First-principles data

formula & symmetry & system & method & remark & result & observed \\
\hline
SrPbZr$_{2}$O$_{6}$ & I$\bar{4}$2m & - & HSE03 & - & theoretical band gap 4.34 eV & - \\
AgMg$_{2}$GaSe$_{4}$ & Pmn2$_{1}$ & +1.2% biaxial strain in the (010) plane & r2SCAN+D4 & - & volume 25.6 Å³/atom & - \\
anatase titanium dioxide & I4$_{1}$/amd & - & PBEsol & without LO-TO splitting & top optical phonon 621 cm-1 & highest zone-centre phonon = 639 cm⁻¹ (anatase, powder, Raman) \\
TiTaNbCo$_{9}$ & Amm2 & -1% uniaxial strain along [100] & PBE & doubtful: the cells may be in different spin or electronic states, so their differences needn't come from the stated change & volume 11.8 Å³/atom & - \\